Calculated properties

When cesium copper sulfide (CsCuS$_{6}$) (space group P$\bar{1}$) (r2SCAN+rVV10 optimized structure) is calculated with r2SCAN0, the theoretical smallest valence-to-conduction band separation at the same k-point is 2.86 eV. Experimentally, CsCuS6 (P-1) has a band gap of 2.2 eV. When zinc-blende GaSb (space group F$\bar{4}$3m) is calculated with HSE06, the average volume per atom is 29.1 Å3/atom. We ran PBE+D3 on B20 RuGe (space group P2$_{1}$3) and found that its heat of formation is -0.33 eV atom⁻¹. We ran rev-vdW-DF2 on Th3N4 (space group R-3m) and found that its a-axis lattice constant is 3.875 Å and its unit cell dimension c is 27.196 Å. In experiments on Th3N4 (R-3m), a = 3.871, c = 27.385 Å (Al4C3 type, 298 K, X-ray powder diffraction). We ran HSE06 on yttrium gallium oxide (Y$_{3}$Ga$_{5}$O$_{12}$) (space group Ia$\bar{3}$d) and found that its heat of formation is -2.68 eV atom⁻¹. When cubic Fe$_{3}$O$_{4}$ is calculated with r2SCAN0, the heat of formation is -2.01 eV atom⁻¹. In the lab, it shows a formation enthalpy of -1117.1 kJ/mol (magnetite, 298 K). When Nb$_{3}$Se$_{5}$Cl$_{7}$ (space group P2$_{1}$/m) is calculated with r²SCAN, the atomization energy per atom is 3.94 eV atom⁻¹. We ran revPBE+D3 on Sc2Al (space group P63/mmc) and found that its net spin moment is 0.00 μ_B/atom. We ran revPBE on L21 Pd$_{2}$ZrIn and found that its heat of formation is -0.68 eV atom⁻¹. When wolframite-type MnMoO$_{4}$ (space group P2/c) (r2SCAN+rVV10 optimized structure) is calculated with HSE06 (remark: on the structure from r²SCAN+rVV10), the optical dielectric constant is 6.44. We ran LAK on L21 Ni$_{2}$MnGa and found that its net spin moment is 1.39 μ_B/atom. When it is measured, the saturation moment per atom is 1.04 μB (L21, spontaneous magnetisation at 4.2 or 5 K). We ran r²SCAN on delafossite CoPdO$_{2}$ and found that its a-axis lattice constant is 2.825 Å and its unit cell dimension c is 17.749 Å. Experimentally, it has a = 2.83, c = 17.743 Å (delafossite). We ran rVV10 on calcium nitride (Ca$_{2}$N) (space group R$\bar{3}$m) and found that its a-axis lattice constant is 3.603 Å and its unit cell dimension c is 19.004 Å. Experimentally, it has a = 3.624, c = 19.1 Å (powder diffraction). When wurtzite CdS is calculated with PBE, the optical dielectric constant is 6.09. As measured, it has an electronic permittivity of 5.32 (wurtzite, 298 K). When perovskite BaZrS$_{3}$ (r2SCAN+rVV10 optimized structure) is calculated with mTASK, the theoretical smallest valence-to-conduction band separation at the same k-point is 1.97 eV. As measured, it has a band gap of 1.81 eV (distorted perovskite, ceramic, 300 K, photoluminescence). We ran r2SCAN+rVV10 on rhombohedral Cs$_{4}$PbBr$_{6}$ (remark: without LO-TO splitting) and found that its highest optical phonon frequency at Γ is 126 cm⁻¹. In the lab, Cs4PbBr6 (R-3c) shows a highest zone-centre phonon of 126 cm⁻¹ (film, Raman spectroscopy). We ran PBEsol on AgBiP$_{2}$S$_{6}$ (space group P$\bar{1}$) and found that its a-axis lattice constant is 6.347 Å, its lattice constant b is 7.188 Å, its unit cell dimension c is 9.639 Å, its unit cell angle ∠(b, c) is 93.33 deg, its β is 90.58 deg and its lattice angle γ is 96.72 deg. Measurements on AgBiP2S6 (P-1) find a = 6.383, b = 7.144, c = 9.537 Å (single crystal, 298 K, single-crystal X-ray diffraction, on the paper's own axes). We ran r2SCAN+rVV10 on sulvanite Cu$_{3}$NbS$_{4}$ (space group P$\bar{4}$3m) and found that its theoretical smallest valence-to-conduction band separation at the same k-point is 2.24 eV. We ran PET-OMat (a learned potential that was trained on PBE), at its own relaxed structure and not DFT's on the La-Ni compound La$_{3}$Ni (space group Pnma) and found that its average volume per atom is 30.1 Å3/atom. When rubidium cobalt fluoride (RbCoF$_{3}$) (space group Pm$\bar{3}$m) is calculated with HSE06, the a-axis lattice constant is 4.144 Å. Measurements on it find a = 4.141 Å. We ran RPBE on barium germanide (Ba$_{6}$Ge$_{25}$) (space group P4$_{1}$32) and found that its average volume per atom is 27.2 Å3/atom. When D023 HfAl3 (space group I4/mmm) is calculated with revPBE, the a-axis lattice constant is 4.020 Å and the unit cell dimension c is 17.287 Å. As measured, it has a = 3.98 Å (ZrAl3 type (DO23), slightly Al-rich). When C15 CaAl$_{2}$ (space group Fd$\bar{3}$m) is calculated with optB86b-vdW, the a-axis lattice constant is 7.960 Å. When it is measured, a = 8.02 Å (C15 Laves). We ran LAK on trigonal Mg$_{3}$Bi$_{2}$ and found that its theoretical bandgap energy is 0.00 eV. Experimentally, Mg3Bi2 (amorphous) has an optical gap of 0.42 eV (film, annealed at 200 K, 40.4 at.% Bi, optical absorption).